DFT results

MnP-type VAs; PBE; DOS within ~0.2 eV of E_F 0.604 states/eV per atom
CaF2 [I4/mmm], Sc substituting for Ca, under +1% of biaxial strain in the (001) plane, 1 in 8; PBE0; calculated width of the largest electronic gap close to E_F 7.373 eV; calculated ε(lowest unoccupied) − ε(highest occupied) 2.240 eV; total spin moment m_s of the cell 1 Bohr magnetons; highest spin magnetic moment among all atomic sites 0.828 Bohr magnetons [experimental value: undoped CaF2 (Fm-3m): band gap 12.0 eV (approximate value)]
o-SiP, two-dimensional crystal, 2L; rev-vdW-DF2; calculated minimum vertical band gap 1.595 eV [experimental value: bulk SiP (Cmc21): band gap 1.71 eV]
wurtzite InSb [P63mc], (10-10) surface, 8.0 Å film; HSE06; E_vac − E_CBM 3.68 eV [experimental value: InSb (F-43m): electron affinity 4.59 eV (300 K)]
Zr2VN3 [P-3m1], (10-10) slab, 8.1 Å thick film; PBEsol (remark: doubtful); specific surface energy 2.56 J m-2
CrOCl, two-dimensional crystal; r2SCAN+rVV10; E_vac − E_CBM 4.78 eV
Ta2Ga3 [P4/m], Hg substitutional on Ga (next to 4 Ga and 8 Ta), 1 out of 18; PBE; energy of substitution 0.73 eV
Be12Pt [I4/mmm], neutral C at an interstitial site, 52-atom supercell, Pt-rich conditions; LDA (remark: doubtful: it includes the strain energy of another functional's geometry); formation energy E_f 3.08 eV
Bi2S3 [R-3m]; HSE06@PBE; calculated minimum vertical band gap 1.050 eV [experimental value: Bi2S3 (Pnma): smallest direct gap 1.7 eV (electrodeposited film)]
SnBiSbTe4, neutral Sn vacancy defect in a sheet, relative to the pure elements, supercell of 28 atoms; SevenNet-0 (machine-learned potential); formation energy E_f 0.66 eV
ZrTiHf4S12, two-dimensional crystal; HSE06; E_vac − E_CBM 5.30 eV
FePtPdNi [Pmmm]; r2SCAN (remark: doubtful: it includes the strain energy of another functional's geometry); E_f -0.21 eV atom⁻¹